DFT results

With GGA-PBE, we obtain for ScInGa2O6 (R3) (+3% biaxial strain in the (0001) plane, other dimensions held) a directionally averaged hole effective mass (harmonic mean) of 2.477 m_e and an average of the two in-plane principal stresses (tension taken as positive) of 11.45 GPa.
With r²SCAN, we obtain for Zn5Se2Te3 (Cm) a directionally averaged hole effective mass (harmonic mean) of 0.255 m_e.
With GGA-PBEsol, we obtain for Zn2SnSiO6 (R3) (+2.4% biaxial strain in the (0001) plane) a directionally averaged hole effective mass (harmonic mean) of 2.748 m_e, an energy relative to the unstrained structure of 14.69 meV atom⁻¹ and an average of the two in-plane principal stresses (tension taken as positive) of 9.681 GPa.
Calculations on KLuF4 (R-3m) with GGA-PBEsol (remark: doubtful) yield a directionally averaged hole effective mass (harmonic mean) of 3.594 m_e.
Calculations on Ga4TeSe2S (R3m) with DFT-LDA yield a directionally averaged hole effective mass (harmonic mean) of 0.300 m_e, a polycrystalline shear modulus in the Voigt-Reuss-Hill approximation of 19.92 GPa, an isotropic Young's modulus in the Voigt–Reuss–Hill (VRH) scheme of 50.15 GPa, a C11 of 96.31 GPa and a C12 of 25.92 GPa.
Calculations on SnSi5C6 (Cm) with GFN1-xTB (tight binding) yield a directionally averaged hole effective mass (harmonic mean) of 0.889 m_e, a polycrystalline shear modulus in the Voigt-Reuss-Hill approximation of 124.2 GPa and an isotropic Young's modulus in the Voigt–Reuss–Hill (VRH) scheme of 307.9 GPa.
Calculations on LaLuO3 (C2/m) (+2% uniaxial strain along [100]) with GGA-PBEsol (remark: doubtful) yield a directionally averaged hole effective mass (harmonic mean) of 2.033 m_e.
With GGA-PBEsol, we obtain for PbZn4S5 (I-4m2) a directionally averaged hole effective mass (harmonic mean) of 0.380 m_e.
Calculations on Pb2SnTiO6 (P4/mmm) (at 2 GPa) with GGA-PBE yield a directionally averaged hole effective mass (harmonic mean) of 0.462 m_e.
With PBEsol+D3(BJ), we obtain for LiC (Immm) (+3% biaxial strain in the (010) plane) a directionally averaged hole effective mass (harmonic mean) of 1.614 m_e, an energy relative to the unstrained structure of 6.239 meV atom⁻¹ and an average of the two in-plane principal stresses (tension taken as positive) of 2.787 GPa.
Calculations on Cs2NaSbCl6 double perovskite with r²SCAN yield a directionally averaged hole effective mass (harmonic mean) of 2.211 m_e.
With GGA-PBEsol, we obtain for alpha-Cs3Sb2Cl9 (P321) (at 4 GPa) a directionally averaged hole effective mass (harmonic mean) of 0.879 m_e.
Calculations on Na4RuO4 (I4/m) with LAK yield a directionally averaged hole effective mass (harmonic mean) of 4.375 m_e and a largest local spin magnetic moment μ_spin of 1.307 μB.
Calculations on Ge3Si11 (Imm2) (at 1.5 GPa) with GGA-PBEsol yield a directionally averaged hole effective mass (harmonic mean) of 0.199 m_e.
With r²SCAN, we obtain for ZnV2O6 (C2) (+1.6% biaxial strain in the (001) plane) (remark: doubtful: this method may have relaxed the cell to another structure than the given one) a directionally averaged hole effective mass (harmonic mean) of 2.196 m_e.
Calculations on SiGe5N8 (Pm) (-0.75% biaxial strain in the (001) plane) with DFT-LDA (remark: doubtful) yield a directionally averaged hole effective mass (harmonic mean) of 1.453 m_e.
With revPBE, we obtain for BeSO4 (F-43m) (remark: doubtful) a directionally averaged hole effective mass (harmonic mean) of 1.501 m_e.
Calculations on WMo3S3Se5 (P3m1) (-2.4% biaxial strain in the (0001) plane) with GGA-PBEsol (remark: doubtful: the gap is so narrow that the bands may be inverted) yield a directionally averaged hole effective mass (harmonic mean) of 1.251 m_e.
When unstrained Cu2O (cuprite, Pn-3m) is measured, the hole mass is 0.58 m_e. Calculations on cuprite (Cu2O) (-1.2% biaxial strain in the (001) plane) with GGA-PBEsol yield a directionally averaged hole effective mass (harmonic mean) of 0.365 m_e, an energy relative to the unstrained structure of 0.616 meV atom⁻¹ and an average of the two in-plane principal stresses (tension taken as positive) of -0.485 GPa.
With GGA-PBEsol, we obtain for Ca3Mn2O7 (Cmcm) (-2.4% biaxial strain in the (001) plane) (remark: doubtful: the gap is so narrow that the bands may be inverted) a directionally averaged hole effective mass (harmonic mean) of 2.257 m_e.
With TASK, we obtain for PbHgSe2 (P3m1) a directionally averaged hole effective mass (harmonic mean) of 0.675 m_e.
With GGA-PBE, we obtain for cubic Cs3Sb (Fm-3m) (-1.2% uniaxial strain along [110]) (remark: doubtful) a directionally averaged hole effective mass (harmonic mean) of 0.660 m_e.
Calculations on an atomically thin sheet of Zr3Cl4F2 (-0.75% uniaxial strain in its plane, at right angles to a shortest lattice vector) with GGA-PBEsol yield a directionally averaged hole effective mass (harmonic mean) of 0.488 m_e, an energy relative to the unstrained structure of 0.601 meV atom⁻¹ and a uniaxial stress (tension positive) of -0.703 N/m.
Calculations on Ca2BiNbO6 (I4/m) with TPSS yield a directionally averaged hole effective mass (harmonic mean) of 0.451 m_e.
Calculations on Sr2ZrSnO6 (Pmm2) with GGA-PBEsol (remark: doubtful) yield a directionally averaged hole effective mass (harmonic mean) of 1.374 m_e.
With rSCAN, we obtain for Li2GeMoO6 (R-3) (at 4 GPa) a directionally averaged hole effective mass (harmonic mean) of 1.893 m_e.
Calculations on TiSiN2O (Cm) with GGA-PBEsol yield a directionally averaged hole effective mass (harmonic mean) of 1.535 m_e.
With r2SCAN+D3(BJ), we obtain for Ge11Si (P3m1) a directionally averaged hole effective mass (harmonic mean) of 0.077 m_e.
With DFT-LDA, we obtain for vacancy-ordered double perovskite Cs2SnCl6 (Fm-3m) (+2.4% uniaxial strain along [001]) (remark: doubtful) a directionally averaged hole effective mass (harmonic mean) of 1.294 m_e.
With GGA-PBEsol, we obtain for Li4Br3Cl (Pm-3m) (+3.38% shear strain between [001] and [110]) a directionally averaged hole effective mass (harmonic mean) of 0.878 m_e, an energy relative to the unstrained structure of 1.411 meV atom⁻¹ and a shearing stress of 0.705 GPa.
With GGA-PBEsol, we obtain for In2GaAl2P5 (R3m) a directionally averaged hole effective mass (harmonic mean) of 0.244 m_e.
Calculations on Sc2InAl2N5 (I4/mmm) (+2% uniaxial strain along [001]) with GGA-PBEsol (remark: doubtful) yield a directionally averaged hole effective mass (harmonic mean) of 0.446 m_e.